triclinic ordered Cd0.6Hg0.4S0.2Te0.8 (P1), (010) facet, 9.0 Å slab by r2SCAN meta-GGA -> ionization energy 5.48 eV
ordered Hf0.75Zr0.25S2, sulfur-site selenium (SeS) (next to 2 Hf and 1 Zr) in a sheet, 1-in-24 replacement by r2SCAN meta-GGA -> conduction band minimum below the vacuum level 5.14 eV
orthorhombic NbRh (Pmma) by HISS -> mean density of states in a window of roughly ±0.4 eV centred on E_F 0.691 states/eV per atom
YRuIn3 (Pm-3m), Pt substituting for Ru, 1 in 6 by SOGGA (remark: doubtful: it includes the strain energy of another functional's geometry) -> substitution energy -1.12 eV
TiNbSe4 (C2/m) by GGA-PBEsol -> enthalpy of formation -0.77 eV/atom
Ni3Al2 (Fdd2), Pt substituting for Ni (site 1 of 2), 1 in 18 by SevenNet-0 (machine-learned potential) -> substitution energy -0.60 eV
CrPt5, (010) slab, ~12 Å thick, outermost Pt replaced by Ir by r2SCAN meta-GGA -> net magnetic moment μ 0.32 Bohr magnetons per atom
tetragonal Ni2ZrGe2 (I4/mmm), (100) facet, 5.7 Å slab by BEEF-vdW -> electron work function 4.58 eV
trigonal HfSnS2Te2 (P-3m1) by r2SCAN+D3(BJ) (remark: doubtful) -> mean density of states in a window of roughly ±0.4 eV centred on E_F 0.182 states/eV per atom
monoclinic MgNiF5 (C2/c), neutral magnesium antisite on the nickel site (MgNi), calculated in a cell of 28 atoms by r2SCAN+rVV10 (remark: not the ground state) -> net spin magnetization integrated over the cell 2 Bohr magnetons, largest local spin magnetic moment μ_spin 0.664 Bohr magnetons
MoReS4 (Pc) by rev-vdW-DF2 -> enthalpy of formation -0.73 eV/atom
monoclinic CuSi2P3 (Cc), phosphorus-site germanium (GeP) (site 3 of 3), 1-in-18 replacement by r2SCAN-L -> computed largest eigenvalue gap in the neighborhood of the Fermi level 0.502 eV, computed electronic gap between occupied and empty levels 0.000 eV
RuPtCuAl (Pmmm) by WC (remark: doubtful: it includes the strain energy of another functional's geometry) -> E_mix (ref. Pt2CuAl and Ru2CuAl, both P4/mmm) 24.18 meV per atom
tetragonal ordered HgSe0.4Te0.6 (I-4m2), (100) facet, 6.8 Å slab by HSE06 hybrid DFT -> computed lowest direct bandgap 1.159 eV
monoclinic Mg2Cd4S4TeSe (Cm) by HSE06 hybrid DFT -> mean atomic volume 26.6 Å3/atom
trigonal Ti3InS6 (P-3m1), sulfur-site phosphorus (PS) (site 1 of 3), 1-in-18 replacement by rVV10 -> mean density of states in a window of roughly ±0.4 eV centred on E_F 0.374 states/eV per atom
orthorhombic Ti2Al (Pnma), (010) facet, 9.0 Å slab by r2SCAN meta-GGA -> mean density of states in a window of roughly ±0.2 eV centred on E_F 1.148 states/eV per atom
rhombohedral K2SrCr2O8 (R-3m) by r2SCAN meta-GGA -> lattice constant a 5.641 Å, unit cell dimension c 21.05 Å; vs lab value: a = 5.678, c = 21.027 Å (298 K, powder X-ray diffraction)
BaVS3 (Cmc21) by GGA-PBEsol -> lattice constant a 6.645 Å, cell parameter along the b axis 11.40 Å, unit cell dimension c 5.502 Å, density 4.535 g/cm³, average nearest-neighbour interatomic distance 2.452 Å, separation of the closest pair of atoms 2.199 Å; vs lab value: a = 6.751, b = 11.485, c = 5.597 Å (orthorhombic, 100 K, synchrotron powder XRD, on the paper's own axes); BaVS3 (hexagonal, P63/mmc): density 4.28 g/cm³ (X-ray diffraction)
hexagonal CoAl3 (P6_3/mmc), (0001) facet, 3.7 Å slab by r2SCAN+SOC -> mean density of states in a window of roughly ±0.2 eV centred on E_F 0.658 states/eV per atom, largest local spin magnetic moment μ_spin 0.617 Bohr magnetons, max. abs. orbital moment on a single atom 0.011 Bohr magnetons
trigonal Ga8RhSe7 (P-3m1), well-separated dopants by WC (remark: doubtful: it includes the strain energy of another functional's geometry) -> defect–defect interaction energy (negative if attractive) -1.399 eV
tetragonal Ru2Al3 (I4/mmm), ruthenium-site platinum (PtRu), 1-in-10 replacement by HSE06 hybrid DFT -> mean density of states in a window of roughly ±0.4 eV centred on E_F 0.170 states/eV per atom
Ir3Rh5 (Pmm2), neutral Ir vacancy (site 1 of 2), 32-atom cell, Rh-rich by GGA-PBEsol -> E_f 2.09 eV
SrCaYAgSe4 (P2/m) by B1WC -> computed band gap 1.71 eV
orthorhombic V2TiMoS8 (Pmm2), vanadium-site cadmium (Cd_V) (site 2 of 2), 1-in-4 replacement by rVV10 -> mean density of states in a window of roughly ±0.4 eV centred on E_F 0.577 states/eV per atom, spin polarization ratio near the Fermi energy 22.53 %, net spin magnetization integrated over the cell 4.234 Bohr magnetons, largest local spin magnetic moment μ_spin 0.887 Bohr magnetons
hexagonal RuB (ruthenium monoboride) (P-6m2), ruthenium-site silver (AgRu), 1-in-18 replacement by GGA-PBEsol -> mean density of states in a window of roughly ±0.4 eV centred on E_F 0.349 states/eV per atom
tetragonal CaCoSb2 (P4/nmm), (100) facet, 8.5 Å slab by r2SCAN meta-GGA -> mean density of states in a window of roughly ±0.2 eV centred on E_F 0.460 states/eV per atom, spin polarization ratio near the Fermi energy -2.10 %, largest local spin magnetic moment μ_spin 1.793 Bohr magnetons
M-type gadolinium orthotantalate by PBEsol+SOC -> largest local spin magnetic moment μ_spin 6.743 Bohr magnetons, max. abs. orbital moment on a single atom 0.015 Bohr magnetons
Rb2SrCdAs2 (P-4m2), neutral Rb vacancy, 24-atom cell, from the pure elements by MS1 (remark: doubtful: it includes the strain energy of another functional's geometry) -> E_f 2.01 eV
orthorhombic NbMoB2 (Amm2), niobium-site vanadium, 1-in-7 replacement by DFT-LDA -> mean density of states in a window of roughly ±0.4 eV centred on E_F 0.395 states/eV per atom
triclinic TaMoS4 (P1), neutral tantalum monovacancy (VTa), 36-atom cell, μ_i = μ_i(pure element) by r2SCAN meta-GGA (remark: doubtful: it includes the strain energy of another functional's geometry) -> E_f 7.24 eV
Hg3Zn2Se5 (Cm), neutral Hg vacancy (site 1 of 3), 30-atom cell, from the pure elements by HSE06 hybrid DFT (remark: doubtful: it includes the strain energy of another functional's geometry) -> E_f 2.71 eV